Calculated properties

compound  space group  case  theory  remark  result  experimental value
NiPd2Te3Se3  P31m  -  r2SCAN+rVV10  -  ΔHf -0.3 eV atom⁻¹  -
Cu3In2AlTe6  I-42d  -  r2SCAN+rVV10  -  shear elastic modulus 23 GPa; tensile modulus 61 GPa  -
Ba3GaO (211)  Pm-3m  -  r2SCAN meta-GGA  -  surface energy γ 0.5 J m-2  -
LiScRh4Ga2  R-3m  (01-15) surface  r2SCAN meta-GGA  -  WF 4.0 eV  -
YAP (YAlO3)  -  -  r2SCAN meta-GGA  -  ion-clamped dielectric constant 3.84; wavenumber of the lowest optical phonon at the Γ point 130 cm-1; highest optical phonon frequency for q → 0 including the nonanalytic term 761 cm-1  electronic permittivity = 3.7 (orthorhombic distorted perovskite (Pbnm), single crystal, along c, 300 K, spectroscopic ellipsometry)
CsAuSn15Te15  P1  -  r2SCAN+rVV10  -  density 6.47 g/cm^3; atomization energy per atom 3.23 eV atom⁻¹  -
In18RuMoReO36  P3  -  r2SCAN meta-GGA  the magnetic order is undecided  net spin moment 0.1 μB/atom  -
Ga2O3  Pnma  -  DFT (PBEsol)  -  shear elastic modulus 74 GPa; tensile modulus 193 GPa  Ga2O3 (β, C2/m): shear modulus = 88 GPa (single crystal), Young's modulus = 228 GPa (Voigt average from measured single-crystal stiffnesses)
Ti7Ga4B8  P-6m2  -  r2SCAN meta-GGA  -  ΔHf -0.8 eV atom⁻¹  -
Rh5Bi8  C2/m  (40-1) surface  r2SCAN+rVV10  -  surface energy γ 0.7 J m-2  -
FrRbS  P6_3/mmc  -  rev-vdW-DF2  -  net spin moment 0.0 μB/atom  -
zinc-blende GaN  F-43m  -  r2SCAN meta-GGA  -  ΔHf -0.6 eV atom⁻¹  GaN (P63mc): formation enthalpy = -37.7 kcal/mol (N2 equilibrium pressure)
NaBiSe2  R-3m  -  G0W0 with spin-orbit coupling  -  computed Eg 1.3 eV  -
ordered NiSb0.5As0.5  Pmmn  -  r2SCAN meta-GGA  -  net spin moment 0.0 μB/atom  -
TiAlGe  Cmcm  -  r2SCAN meta-GGA  -  bulk modulus 118 GPa  -
SrCaTi2O6  Cmcm  -  r2SCAN meta-GGA  -  density 4.59 g/cm^3; atomization energy per atom 6.46 eV atom⁻¹  -
ordered In0.75Ga0.25N  Cm  -  r2SCAN+rVV10  -  density 6.80 g/cm^3; E_compound − E_competing phases 46 meV/atom; atomization energy per atom 4.01 eV atom⁻¹  -
Cu6AuO8  Immm  -  r2SCAN meta-GGA  -  ΔHf -0.6 eV atom⁻¹  -
KLiAgAsS4  I-4  -  r2SCAN+rVV10  -  net spin moment 0.0 μB/atom  -
Ba13Au14Sb14  P-3  -  r2SCAN meta-GGA  -  density 7.92 g/cm^3; E_compound − E_competing phases 16 meV/atom; atomization energy per atom 3.70 eV atom⁻¹; DOS at EF 0.16 per eV per atom  -
Y5MnGa3  P6_3/mcm  -  r2SCAN meta-GGA  -  density 5.32 g/cm^3; E_compound − E_competing phases 113 meV/atom; atomization energy per atom 4.04 eV atom⁻¹; DOS at EF 0.65 per eV per atom  -
Li2PtSi3 (11-22)  P6_3/mmc  -  r2SCAN meta-GGA  -  WF 4.4 eV  -
Ni5Pd3 (01-12)  R-3m  -  r2SCAN meta-GGA  -  WF 4.8 eV  -
LiF  P6_3/mmc  -  r2SCAN meta-GGA  -  ΔHf -3.1 eV atom⁻¹  LiF (NaCl type, Fm-3m): formation enthalpy = -613 kJ/mol (298 K)